Computed values

SrCuTeF (P4/nmm), [100] axis strained by +2.4%, remaining dimensions unchanged by r2SCAN → energy relative to the unstrained cell 4.088 meV/atom, uniaxial stress, positive in tension 2.575 GPa
K2Na2SSe (P4mm) by PBEsol → volume 26.9 Å³/atom
LaCu₂BiO₂Se₂ (P4mm), +1.5% equibiaxial strain in (100) by rMS-RPBEl (remark: doubtful: the gap is so narrow that the bands may be crossed or inverted) → calculated band gap 0.11 eV
CMn2 (P-3m1) by PBEsol → lowest optical phonon at the zone centre (negative if imaginary) 188.7 cm⁻¹
La3P2S (P-3m1) by PBEsol+D3(BJ) → volume 25.1 Å³/atom
La₆LuScO₂ (Fm3̄m), +0.5% equibiaxial strain in (001) by r²SCAN+D3(BJ) → volume 26.9 Å³/atom
BaSrMgAs₂ (Cmc2₁) by SG4 (remark: without LO-TO splitting) → highest zone-center phonon frequency 274 cm-1
Zr₂SiN (R3̄m) by PET-OMAD-S (machine-learned potential) → elastic constant C44 60.63 GPa, Poisson's ratio (Hill average) 0.336, longitudinal speed of sound in a polycrystal 6.225 km/s, transverse speed of sound in a polycrystal 3.094 km/s, elastic Debye temperature 417.8 K
open-framework silicon (Si24), uniaxial strain ε = -0.8% along [010] by PBEsol → calculated smallest direct gap 0.453 eV; vs experimental value: unstrained Si (Cmcm): smallest direct gap 1.39 eV (powder, optical absorption edge)
YBiO₄ (I4₁/amd) by r²SCAN+D3(BJ)-ATM → static dielectric constant 16.5
β-beryllia by SOGGA (remark: without LO-TO splitting) → highest zone-center phonon frequency 965 cm-1; vs experimental value: BeO (bromellite, P63mc): highest zone-centre phonon 1097 cm⁻¹ (Raman)
CaCd₃F₄Cl₄ (Pm) by r²SCAN+D3(BJ) → formation energy -2.35 eV/atom
La3Zn2Sn (P4/mmm), on the lattice of La3Zn2Al by r2SCAN → resistivity times mean free path, ρλ (along c) 20.05 10⁻¹⁶ Ω m²
FePdCu₂ (P4mm) by PBEsol+SOC → net magnetic moment 0.75 μB/atom
Pd₃Te₂ (R32) by HSE06 → density of states within about 0.2 eV of the Fermi level 0.278 states/eV per atom
La3BiAs2 (Immm) by PBEsol (remark: without LO-TO splitting) → highest zone-center phonon frequency 156 cm-1
AlInS₂Se (Cc) by TASK → calculated band gap 3.07 eV
In₃Al₃P₅N (P3m1) by HSE03 → calculated smallest direct gap 0.241 eV
Pt4Pd3In (I4/mmm) by BEEF-vdW → volume 16.3 Å³/atom
Mg6Ir2Au (P-3m1) by PBEsol → bulk modulus 87 GPa
lithia (Li₂O) (Fm3̄m), +1.6% equibiaxial strain in (110) by AM05 → lowest optical phonon at the zone centre (negative if imaginary) 391.6 cm⁻¹, mean electronic relative permittivity 2.889, long-wavelength refractive index (mean over directions) 1.700; vs experimental value: unstrained Li2O (Fm-3m): electronic permittivity 2.68 (infrared reflectivity); unstrained Li2O (antifluorite (C1), Fm-3m): refractive index 1.644 (at 589 nm)
MgZr₃ (Pm3̄m) by MACE-MPA-0 (machine-learned potential) → volume 22.2 Å³/atom
LiBaAlSb₂ (I4̄m2) by PBEsol → volume 27.1 Å³/atom
Zn8S5Te3 (P3m1) by Stillinger-Weber (force field) (remark: without LO-TO splitting) → highest zone-center phonon frequency 442 cm-1
Sc₂Ge (P4/nmm) by rev-vdW-DF2 → formation energy -0.72 eV/atom
Ni₃Co₄Ge₂ (P3̄m1) by HISS → net magnetic moment 1.09 μB/atom
Rh₃In (Pm3̄m), with the lattice vectors of Pt₃In by PET-OMat-S (machine-learned potential) → lowest optical phonon at the zone centre (negative if imaginary) 82.30 cm⁻¹
La₂PdZnAs₂O₂ (P4̄m2), uniaxial strain ε = +1.6% along [100] by HSE06 → density of states within about 0.2 eV of the Fermi level 0.346 states/eV per atom, energy relative to the unstrained cell 1.614 meV/atom, uniaxial stress, positive in tension 1.768 GPa
Rh2Ni4AlGe5 (I4/mmm) by PBEsol → density of states within about 0.4 eV of the Fermi level 0.564 states/eV per atom, shear modulus (Hill average) 26.02 GPa, Young's modulus (Hill average) 74.36 GPa, elastic constant C11 221.2 GPa, elastic constant C12 141.0 GPa, elastic constant C13 157.0 GPa
La₃Zn₂Ga (P4/mmm), (100) biaxial strain, ε_∥ = +1.5%, ε_⊥ = 0 by rMS-RPBEl → calculated band gap 0.00 eV
Pt₆AuMn (Fm3̄m) by SCAN (remark: not the ground state) → formation energy -0.23 eV/atom
HfPdCoSi₂ (I4̄m2) by HSE06 → lowest optical phonon at the zone centre (negative if imaginary) 117.1 cm⁻¹